WC gives TiPtCu$_{4}$ (F-43m) a density of states within about 0.2 eV of the Fermi energy of 0.413 states/eV per atom.
SCAN gives TiCuAl$_{5}$ (P4/mmm) a density of states within about 0.2 eV of the Fermi energy of 0.557 states/eV per atom.
rVV10 predicts that ordered Zr$_{0.5}$Hf$_{0.5}$S$_{1.5}$Te$_{0.5}$ (P3m1) (biaxially strained by +1% in the (0001) plane) has a density of states within about 0.2 eV of the Fermi energy of 0.243 states/eV per atom, an E$_{strain}$ of 1.498 meV per atom and an average of the two in-plane principal stresses (tension taken as positive) of 1.095 GPa.
PBEsol+SOC predicts that Hf$_{2}$Cu$_{3}$Ga (R-3m) (remark: doubtful: a missing or small moment may come from starting with too little spin, or none) has a density of states within about 0.2 eV of the Fermi energy of 1.375 states/eV per atom and a maximum atom-resolved spin moment of 0.001 μB.
r²SCAN predicts that SrAl (Pm-3m) (remark: doubtful) has a density of states within about 0.2 eV of the Fermi energy of 0.567 states/eV per atom and an avg. Fermi velocity v$_{F}$ of 7.360 10⁵ m/s.
r²SCAN gives Hf$_{3}$Mn$_{2}$In (Cmmm) (cell parameters taken from Hf$_{3}$Ti$_{2}$In) a density of states within about 0.2 eV of the Fermi energy of 0.779 states/eV per atom, a spin polarisation near the Fermi level of -23.92 % and a maximum atom-resolved spin moment of 3.970 μB.
GGA-PBEsol gives YAg (Cmcm) a density of states within about 0.2 eV of the Fermi energy of 0.897 states/eV per atom, an avg. Fermi velocity v$_{F}$ of 2.944 10⁵ m/s, a direction-averaged Drude plasma frequency of 3.535 eV and a product of resistivity and electron mean free path, averaged over directions of 14.52 10⁻¹⁶ Ω m².
GGA-PBEsol gives BaNiPF (P4/nmm) (+1.6% biaxial strain parallel to (001), zero out-of-plane strain) a density of states within about 0.2 eV of the Fermi energy of 0.407 states/eV per atom, an E$_{strain}$ of 4.985 meV per atom and an average of the two in-plane principal stresses (tension taken as positive) of 2.479 GPa.
r²SCAN+D3(BJ) gives YIr (P6$_{3}$/mmc) a density of states within about 0.2 eV of the Fermi energy of 0.940 states/eV per atom and an avg. Fermi velocity v$_{F}$ of 3.514 10⁵ m/s.
GGA-PBEsol gives LaPdAgGa$_{2}$ (I-4m2) a density of states within about 0.2 eV of the Fermi energy of 0.808 states/eV per atom, a Hill shear modulus of 20.84 GPa, an E$_{Hill}$ of 58.31 GPa, an elastic tensor component C$_{11}$ of 117.8 GPa, an elastic tensor component C$_{12}$ of 76.17 GPa and an elastic tensor component C$_{13}$ of 91.46 GPa.
AM05 gives Mo$_{2}$CuRh (Pmm2) a density of states within about 0.2 eV of the Fermi energy of 0.723 states/eV per atom and an avg. Fermi velocity v$_{F}$ of 3.900 10⁵ m/s.
DFT-LDA gives MgLaScCd (F-43m) (+1% uniaxial strain along [100]) a density of states within about 0.2 eV of the Fermi energy of 1.177 states/eV per atom, an avg. Fermi velocity v$_{F}$ of 2.618 10⁵ m/s, an E$_{strain}$ of 0.456 meV per atom and a σ (uniaxial, tension positive) of 0.546 GPa.
r²SCAN predicts that RhCu$_{5}$ (P4/mmm) has a density of states within about 0.2 eV of the Fermi energy of 0.637 states/eV per atom, a direction-averaged Drude plasma frequency of 6.061 eV, a Drude ħω_p (ab-plane component) of 6.715 eV, a Drude ħω_p (c-axis component) of 4.476 eV, a product of resistivity and electron mean free path, averaged over directions of 8.194 10⁻¹⁶ Ω m² and a basal-plane resistivity scaling figure of merit (ρ$_{0λ}$) of 6.764 10⁻¹⁶ Ω m².
HSE predicts that Mg$_{4}$RhCu$_{3}$ (P4/mmm) has a density of states within about 0.2 eV of the Fermi energy of 0.369 states/eV per atom.
GGA-PBEsol predicts that CrB4 (Immm) (+1.6% biaxial strain in the (001) plane, other dimensions held) has a density of states within about 0.2 eV of the Fermi energy of 0.121 states/eV per atom, an E$_{strain}$ of 7.704 meV per atom and an average of the two in-plane principal stresses (tension taken as positive) of 10.13 GPa.
DFT-LDA predicts that AgSc$_{2}$In (P4/mmm) has a density of states within about 0.2 eV of the Fermi energy of 1.114 states/eV per atom.
r²SCAN gives ordered Zr$_{0.25}$Ti$_{0.75}$ (Cmcm) a density of states within about 0.2 eV of the Fermi energy of 1.029 states/eV per atom.
GGA-PBEsol predicts that Ta$_{2}$V (I4/mmm) (cell parameters taken from Ta$_{2}$Nb) has a density of states within about 0.2 eV of the Fermi energy of 1.685 states/eV per atom and an avg. Fermi velocity v$_{F}$ of 3.698 10⁵ m/s.
HISS predicts that La$_{2}$Ni$_{3}$Sn (P-6m2) (cell parameters taken from La$_{2}$Ni$_{3}$Ge) has a density of states within about 0.2 eV of the Fermi energy of 0.461 states/eV per atom.
PBEsol+D3(BJ) gives BaMgZnGa$_{2}$ (I-4m2) (+2% [110] uniaxial strain) a density of states within about 0.2 eV of the Fermi energy of 0.452 states/eV per atom, an E$_{strain}$ of 1.973 meV per atom and a σ (uniaxial, tension positive) of 1.404 GPa.
HSE predicts that BePd$_{2}$ (I4/mmm) has a density of states within about 0.2 eV of the Fermi energy of 0.230 states/eV per atom and an avg. Fermi velocity v$_{F}$ of 10.85 10⁵ m/s.
TPSS predicts that V$_{2}$NbMoSi$_{4}$ (Pmm2) has a density of states within about 0.2 eV of the Fermi energy of 0.615 states/eV per atom.
HSE gives NbRhNi$_{2}$ (P4/mmm) a density of states within about 0.2 eV of the Fermi energy of 0.215 states/eV per atom, an avg. Fermi velocity v$_{F}$ of 4.125 10⁵ m/s, a Hill shear modulus of 121.2 GPa, an E$_{Hill}$ of 312.5 GPa, an elastic tensor component C$_{11}$ of 380.7 GPa and an elastic tensor component C$_{12}$ of 208.3 GPa.
r²SCAN+SOC gives TiTaIr2 (Pm) a density of states within about 0.2 eV of the Fermi energy of 0.603 states/eV per atom and an avg. Fermi velocity v$_{F}$ of 3.565 10⁵ m/s.
DFT-LDA predicts that SrMgZn$_{2}$Ge$_{2}$ (P-3m1) has a density of states within about 0.2 eV of the Fermi energy of 0.182 states/eV per atom.
DFT-LDA gives TaCr2 (Fd-3m) (+2% uniaxial strain along [111], other dimensions held) a density of states within about 0.2 eV of the Fermi energy of 1.076 states/eV per atom.
AM05 gives NbW$_{3}$CN$_{3}$ (P3m1) a density of states within about 0.2 eV of the Fermi energy of 0.382 states/eV per atom.
LAK predicts that TaNi$_{6}$Sn (P4/mmm) has a density of states within about 0.2 eV of the Fermi energy of 0.538 states/eV per atom.
PBEsol+SOC gives manganese metastannate (R-3) (cell parameters taken from MgSnO$_{3}$) a density of states within about 0.2 eV of the Fermi energy of 0.297 states/eV per atom, a maximum atom-resolved spin moment of 4.428 μB and a maximum absolute m$_{orb}$ over all atomic sites of 0.001 μB.
WC predicts that Ca$_{2}$Pd$_{3}$ (Immm) has a density of states within about 0.2 eV of the Fermi energy of 0.346 states/eV per atom.
GGA-PBEsol predicts that V$_{7}$Ge (Pm-3) has a density of states within about 0.2 eV of the Fermi energy of 0.925 states/eV per atom, a Hill shear modulus of 88.89 GPa, an E$_{Hill}$ of 231.9 GPa, an elastic tensor component C$_{11}$ of 312.9 GPa, an elastic tensor component C$_{12}$ of 140.0 GPa and an elastic tensor component C$_{44}$ of 90.56 GPa.
DFT-LDA predicts that bcc tantalum (+4.5% [110]/[001] shear strain) has a density of states within about 0.2 eV of the Fermi energy of 1.346 states/eV per atom, an avg. Fermi velocity v$_{F}$ of 6.073 10⁵ m/s, a direction-averaged Drude plasma frequency of 9.412 eV, a product of resistivity and electron mean free path, averaged over directions of 3.953 10⁻¹⁶ Ω m² and a shear component of the stress tensor of 3.306 GPa. In the lab, unstrained Ta (Im-3m) shows a plasma energy of 7.2 eV (295 K, Drude fit).